compound  space group  case  measured  theory  result
CuFe2O2F4  P21/c, monoclinic  -  -  r2SCAN  E_form -2.01 eV atom⁻¹
K2NiSb2  Cmcm, orthorhombic  -  -  r2SCAN  ρ 4.04 g cm⁻³; energy relative to competing phases 27 meV atom⁻¹; atomisation energy per atom 2.73 eV atom⁻¹
ordered MgTe0.75S0.25  I-42m, tetragonal  -  -  HSEsol  calculated bandgap energy 2.99 eV
MgAl2SiP4  Cmc21  -  -  r2SCAN  E_form -0.60 eV atom⁻¹
AuV2S4  Imm2  -  -  r2SCAN  site magnetic moment (max.) 1.02 μB; spontaneous magnetization 0.00 T; lowest energy among non-FM spin configurations, referenced to FM -50 meV per magnetic atom
K2CuAuO2  Imm2, orthorhombic  -  -  HSE06+D3  E_form -0.91 eV atom⁻¹
VAu5Ga2  Pmc21  -  -  r2SCAN  E_form -0.11 eV atom⁻¹
SrCo2B2  I4/mmm, tetragonal  -  -  r2SCAN  E_form -0.29 eV atom⁻¹
LuHfIr2Ge  Imm2  -  -  PBE  V/N 18.8 Å3/atom
GdPd4Ag  F-43m  -  -  r2SCAN  ρ 10.85 g cm⁻³; energy relative to competing phases 52 meV atom⁻¹; atomisation energy per atom 4.42 eV atom⁻¹; total DOS at the Fermi energy 0.76 per eV per atom
RbZn3ScS5  R3m, rhombohedral  -  -  HSEsol  V/N 21.0 Å3/atom
avogadrite (KBF4)  -  -  -  an optimally tuned hybrid  calculated bandgap energy 14.75 eV
CsH2PO4  P21, monoclinic  -  CsH2PO4 (monoclinic, P21/m): density 3.2 g/cm³  r2SCAN  ρ 3.25 g cm⁻³; energy relative to competing phases -16 meV atom⁻¹; atomisation energy per atom 4.48 eV atom⁻¹
Li2CrO3  C2/c, monoclinic  -  -  r2SCAN  V/N 8.1 Å3/atom
Hg3CrO6  P-1, triclinic  non-spin-polarized  -  r2SCAN+rVV10  calculated bandgap energy 1.38 eV
LiGaSnSe4  I-4, tetragonal  -  -  r2SCAN+rVV10  magnetization M 0.00 μB per atom
LiMoN2  R3m, rhombohedral  -  LiMoN2 (R3): formation enthalpy -390 kJ/mol (high-temperature calorimetry)  r2SCAN  E_form -0.63 eV atom⁻¹
V2O2(OH)3  Cm, monoclinic  -  -  r2SCAN+U+rVV10  site magnetic moment (max.) 1.43 μB; spontaneous magnetization 0.41 T; lowest energy among non-FM spin configurations, referenced to FM 1 meV per magnetic atom
Zn2Ru5Se10S2  Pca21  -  -  r2SCAN  V/N 18.0 Å3/atom
Zr2V3Ga  P63/mmc, hexagonal  -  -  r2SCAN  site magnetic moment (max.) 1.42 μB; magnitude of the spin polarization at the Fermi level 0.0 %
Rb2AgMoF6  Fm-3m, cubic  -  -  PBE  ρ 4.42 g cm⁻³; energy relative to competing phases 171 meV atom⁻¹; atomisation energy per atom 3.98 eV atom⁻¹
Sr3CoO4  C2/c  double counting: following, kelvin: 600  -  PBEsol+DMFT at 600 K, paramagnetic  DMFT bandgap E_g in the PM phase 2.8 eV; maximum persistent local magnetic moment along one axis in the paramagnetic state (DMFT) 2.9 μB; maximum DMFT instantaneous local moment √⟨m_z²⟩ 2.90 μB
Cs2NiPdCl6  P4/mmm, tetragonal  -  -  r2SCAN+U+rVV10  ρ 4.38 g cm⁻³
IrSBr  C2/m  -  -  r2SCAN+rVV10  E_form -0.38 eV atom⁻¹